Computed values

[PBEsol] LiBaScAs2 [I-4m2] (remark: doubtful): ⟨ε_∞⟩ = 11.43, static refractive index n(0) averaged over directions = 3.381
[PET-OMat-S (machine-learned potential)] In2GaAl2Sb5 [R3m, no. 160], P = 1 GPa (remark: without LO-TO splitting): top zone-centre optical mode = 314 cm-1
[PBEsol] Mg4CdZnSe6 [P2/m]: V/N = 20.3 Å3/atom
[PET-OMat-S (machine-learned potential)] Ba4In3Ga3Si2 [Imm2, no. 44]: V/N = 31.3 Å3/atom
[vdW-DF] La2Tl2SSe3 [P3m1, no. 156]: calculated E_g (direct) = 2.440 eV
[PBEsol] PtSi [P4/nmm, no. 129]: V/N = 14.3 Å3/atom [experimental value: PtSi (Pnma): volume 14.79 Å³/atom (diffraction)]
[HSE06] CaCu3B [P4mm, no. 99], with the lattice vectors of CaPd3B: frequency of the lowest Γ-point optical mode (negative values denote imaginary frequencies) = 98.13 cm-1
[r2SCAN] W8Hg [I4/mmm, no. 139], uniaxial strain ∥ [001]: +3.6%, transverse dimensions constant: frequency of the lowest Γ-point optical mode (negative values denote imaginary frequencies) = 45.70 cm-1
[PBEsol] MnMg3Se4 [P-42m, no. 111]: Debye temperature (elastic) = 227.4 K
[GLLB-SC] Mg3SSe2 [Immm, no. 71]: calculated E_g = 4.23 eV
[RPA@r²SCAN] InBiSe2 [R3m]: formation energy per atom = -0.39 eV per atom
[PBEsol] Li4Mg2ZnCdAs4 [I-42m, no. 121]: direction-averaged hole mass m_h (harmonic mean) = 0.179 m_e, Hill shear modulus = 37.36 GPa, Hill-averaged Young's modulus = 90.44 GPa, highest phonon frequency at q = 0 for the cell used in the calculation = 385.8 cm-1, Li2MgZnAs2–Li2MgCdAs2 mixing energy (P-4m2 endmembers as reference) = -0.794 meV per atom, Poisson's ratio ν_H in the Hill approximation = 0.210
[PET-MAD-S 1.6 (machine-learned potential)] K3ClBr2 [P-3m1], at 2 GPa: V/N = 31.1 Å3/atom
[PET-OMat-S (machine-learned potential)] Cd2HgZnSTe3 [Amm2, no. 38]: speed of sound (shear waves, polycrystal) = 1.574 km/s, Debye temperature (elastic) = 165.3 K
[HISS] MgCdSeS [P1, no. 1]: V/N = 24.8 Å3/atom
[r2SCAN] Cd4SnSe5 [I4/mmm, no. 139], uniaxial [110] strain of -2%: average transverse strain = 0.573 %